{"compound": "Na2Ag3Cl5", "space_group": "No. 12", "system": "(010) slab, film 7.9 angstroms in thickness", "method": "HSEsol", "calculated smallest direct gap [eV]": 3.389}
{"compound": "InGaSe2", "space_group": "No. 164", "system": "two-dimensional crystal, 1 monolayer", "method": "DFT-LDA", "calculated smallest direct gap [eV]": 1.520}
{"compound": "InGaS2", "space_group": "No. 186", "system": "two-dimensional crystal, 1 monolayer", "method": "HSE06+D3(BJ)", "calculated smallest direct gap [eV]": 3.044}
{"compound": "In2Al3P2As3", "space_group": "No. 160", "system": "(11-20) slab, film 8.2 angstroms in thickness", "method": "PBE+D3(BJ)", "calculated smallest direct gap [eV]": 1.515}
{"compound": "M'-YTaO4", "system": "(010) slab, film 10.8 angstroms in thickness", "method": "DFT (PBE)", "calculated smallest direct gap [eV]": 4.208, "experiment": "bulk YTaO4 (C2/c): optical gap 5.0 eV (single crystal, absorption edge from Tauc plots of polarized transmittance)"}
{"compound": "monoclinic GeAs", "method": "HSE06@PBE", "calculated smallest direct gap [eV]": 0.752, "experiment": "band gap 0.8 eV (monoclinic layered, single crystal, 77 K, scanning tunnelling spectroscopy)"}
{"compound": "InAlO3", "space_group": "No. 12", "system": "(100) slab, film 12.6 angstroms in thickness", "method": "PBE0@PBE", "calculated smallest direct gap [eV]": 4.901}
{"compound": "chalcopyrite MgSnAs2", "system": "(110) slab, film 4.3 angstroms in thickness", "method": "HSE06@PBE", "calculated smallest direct gap [eV]": 1.962}
{"compound": "BiNbO4", "space_group": "P2/c", "system": "(010) surface, 11.5 Å film", "method": "HSE06@PBE", "calculated smallest direct gap [eV]": 4.124, "experiment": "bulk BiNbO4 (P-1): band gap 3.36 eV (powder, diffuse reflectance)"}
{"compound": "Cd2ZnSTe2", "space_group": "No. 8", "method": "PBE0@PBE", "calculated smallest direct gap [eV]": 2.079}
{"compound": "MoW2S6", "space_group": "No. 8", "method": "DFT-LDA", "calculated smallest direct gap [eV]": 1.014}
{"compound": "Cs2O", "system": "(11-20) film, about 8 Å thick, with K for the outermost Cs", "method": "HSE06@PBE", "calculated smallest direct gap [eV]": 1.735}
{"compound": "RbO", "space_group": "No. 71", "system": "(100) slab, film 4.2 angstroms in thickness", "method": "DFT (PBEsol)", "calculated smallest direct gap [eV]": 0.985}
{"compound": "NaZnSb", "system": "slab model of the (100) surface, ca. 11 Å thick, outermost sodium exchanged for lithium", "method": "WC", "remark": "doubtful: the gap is so narrow that the bands may be crossed or inverted", "calculated smallest direct gap [eV]": 0.074}
{"compound": "PbBr2", "space_group": "No. 164", "method": "PBE0@PBE", "calculated smallest direct gap [eV]": 4.068, "experiment": "PbBr2 (Pnma): band gap 4.1 eV (8 K, two-photon excitation spectroscopy)"}
{"compound": "wurtzite AgBr", "method": "PBE0+D3(BJ)", "calculated smallest direct gap [eV]": 3.068, "experiment": "AgBr (phase not stated): smallest direct gap 4.44 eV (4.2 K, exciton peak plus binding energy, optical absorption)"}
{"compound": "HfTiO4", "space_group": "No. 4", "system": "(100) slab, film 14.6 angstroms in thickness", "method": "AM05", "calculated smallest direct gap [eV]": 2.296}
{"compound": "Bi2O2Se", "space_group": "I4/mmm", "system": "(101) surface, 3.7 Å film", "method": "HSE06@PBE", "calculated smallest direct gap [eV]": 2.804}
{"compound": "InAl2Sb3", "space_group": "No. 156", "system": "(11-20) slab, film 4.5 angstroms in thickness", "method": "DFT (PBE)", "calculated smallest direct gap [eV]": 1.401}
{"compound": "YNbO4", "space_group": "No. 13", "system": "(010) slab, film 10.8 angstroms in thickness", "method": "PBE0@PBE", "calculated smallest direct gap [eV]": 6.096, "experiment": "bulk YNbO4 (C2/c): optical gap 4.3 eV (luminescence excitation spectrum)"}
{"compound": "Cd2SeTe", "space_group": "No. 160", "system": "(11-20) slab, film 4.5 angstroms in thickness", "method": "HSE06@PBE", "calculated smallest direct gap [eV]": 2.606}
{"compound": "GaAl2P2As", "space_group": "No. 44", "method": "HSE06@PBE", "calculated smallest direct gap [eV]": 2.237}
{"compound": "MgCdSSe", "space_group": "No. 156", "system": "(11-20) slab, film 6.2 angstroms in thickness", "method": "PBE0@PBE", "calculated smallest direct gap [eV]": 3.883}
{"compound": "Zn2GeS4", "space_group": "No. 121", "system": "(101) slab, film 9.3 angstroms in thickness", "method": "HSE06@PBE", "calculated smallest direct gap [eV]": 3.782}